Simulation summary

B₂NP (space group P4̄m2, #115) was studied in r2SCAN+D3(BJ), where its lowest optical phonon at the zone centre (negative if imaginary) equals 269.6 cm⁻¹, its mean electronic relative permittivity equals 7.450 and its long-wavelength refractive index (mean over directions) equals 2.729.
Within r2SCAN, Nb6C2ON3 (space group Cm) is found to have a lowest optical phonon at the zone centre (negative if imaginary) of 183.9 cm⁻¹.
pyrite-type tin dioxide (space group Pa3̄, #205) (uniaxially strained by +1% along [111]) was studied in HSE06, where its volume equals 11 Å³ per atom. Experimentally, unstrained SnO2 (P42/mnm) has a volume of 11.91 Å³/atom (diffraction).
Within WC, WRu₂Ga (space group P4/mmm, #123) is found to have a density of states within about 0.2 eV of the Fermi level of 0.632 states/eV per atom and a mean Fermi velocity of 4.714 10⁵ m/s.
CaPt₂Zn₃ (space group P6/mmm, #191) was studied in HSE06, where its density of states within about 0.2 eV of the Fermi level equals 0.328 states/eV per atom.
Within mBJ, MgNiO₂ (space group Pmmm, #47) (uniaxially strained by -1.5% along [001]) is found to have a largest spin moment on one atom of 1.720 μB.
TaAl (space group P2₁/m, #11) was studied in PET-OMAD-S (machine-learned potential), where its volume equals 16 Å³ per atom.
NaInSnF₆ (space group P312, #149) ((0001) plane strained biaxially by +1%) was studied in PBEsol, where its volume equals 18 Å³ per atom.
Within LDA, CaBiSe₃ (space group C2/m, #12) is found to have a volume of 30 Å³ per atom.
Within rVV10, PtAlO₂ (space group R3̄m, #166) is found to have a density of states within about 0.2 eV of the Fermi level of 0.158 states/eV per atom and a mean Fermi velocity of 7.031 10⁵ m/s.
Within HSE06, Rb3CuI2 (space group Immm) (on the lattice of Rb3AuI2) is found to have a calculated band gap of 2.7 eV.
Within PET-OMAD-S (machine-learned potential), HfZr₃O (space group Pm3̄m, #221) is found to have a shear modulus (Hill average) of 47.64 GPa, a Young's modulus (Hill average) of 126.8 GPa, an elastic constant C11 of 168.1 GPa, an elastic constant C12 of 102.7 GPa, an elastic constant C44 of 61.29 GPa and a Poisson's ratio (Hill average) of 0.330.
KRhS₂ (space group P3̄m1, #164) was studied in rev-vdW-DF2 (remark: without LO-TO splitting), where its highest zone-center phonon frequency equals 324 cm⁻¹.
Within HSE06, MgRh6Si4 (space group P-6m2) is found to have a density of states within about 0.4 eV of the Fermi level of 0.245 states/eV per atom.
Within CHGNet 0.3.0 (machine-learned potential), AlBNP (space group Pmm2, #25) (-3% equibiaxial strain in (010), other strain components zero) (remark: doubtful: it relaxed to a cell whose proportions differ from the given one's by over 8%) is found to have a lowest optical phonon at the zone centre (negative if imaginary) of 117.8 cm⁻¹.
InGaAlAs₃ (space group Cc, #9) was studied in PBE0, where its calculated band gap equals 2.0 eV.
Within r2SCAN, BaAlIn2Ge (space group Imm2) is found to have a volume of 27 Å³ per atom.
Within HISS, Rh₃AuZn₂ (space group P4/mmm, #123) is found to have a calculated band gap of 0.0 eV.
La₄S₂TeSeH₄ (space group C2/m, #12) ((010) plane strained biaxially by +1.5%) was studied in DSH+SOC, where its calculated smallest direct gap equals 2.938 eV.
La₂PdIrMg₄ (space group Amm2, #38) (cell parameters taken from La₂PdIrIn₄) was studied in HSE12+SOC, where its density of states within about 0.2 eV of the Fermi level equals 0.513 states/eV per atom.
Within PBEsol, ZrNi2Si2 (space group I4/mmm) (-0.75% biaxial strain in the (110) plane) (remark: without LO-TO splitting) is found to have a highest zone-center phonon frequency of 510 cm⁻¹.
Within HSE06, Fr₅CuO₂Se (space group P4/mmm, #123) is found to have a calculated band gap of 1.5 eV.
LaYCu₂Ge₂ (space group P3̄m1, #164) was studied in r2SCAN, where its volume equals 20 Å³ per atom.
Within PBEsol, NbRh₂Hg (space group I4/mmm, #139) is found to have an elastic constant C13 of 197.2 GPa, an elastic constant C33 of 321.0 GPa, an elastic constant C44 of 114.4 GPa, a Poisson's ratio (Hill average) of 0.330, a longitudinal speed of sound in a polycrystal of 5.091 km/s and a transverse speed of sound in a polycrystal of 2.564 km/s.
Within SCAN+rVV10, MnAg2AuS4 (space group I-42m) (+0.5% biaxial strain in the (001) plane) is found to have a net magnetic moment of 0.3 μB per atom.
dicalcium cuprate (Ca₂CuO₃) (space group Immm, #71) ((100) plane strained biaxially by +1%) was studied in MS0, where its density of states within about 0.2 eV of the Fermi level equals 0.115 states/eV per atom.
Within PET-OMat-S (machine-learned potential), Fe₃Ga₂Al (space group P4/mmm, #123) is found to have an elastic constant C44 of 105.7 GPa, a Poisson's ratio (Hill average) of 0.327, a longitudinal speed of sound in a polycrystal of 5.676 km/s, a transverse speed of sound in a polycrystal of 2.880 km/s and an elastic Debye temperature of 419.3 K.
Within r2SCAN+SOC, Cu₂IrGa (space group P4/mmm, #123) is found to have a formation energy of -0.2 eV per atom.
Within HSE06, InGaNBi (space group P3m1, #156) is found to have an elastic constant C33 of 52.11 GPa, an elastic constant C44 of 3.01 GPa and a Poisson's ratio (Hill average) of 0.323.
PdPbF6 (space group R-3) was studied in HSE12s+SOC (remark: doubtful: it relaxed to a cell whose proportions differ from the given one's by over 8%), where its bulk modulus equals 5 GPa.
Tl3BO3 (space group P63/m) was studied in r2SCAN, where its lowest optical phonon at the zone centre (negative if imaginary) equals 20.95 cm⁻¹, its mean electronic relative permittivity equals 5.449 and its long-wavelength refractive index (mean over directions) equals 2.334.
Within HISS+SOC, TaPd2Al (space group P4/mmm) is found to have a volume of 15 Å³ per atom.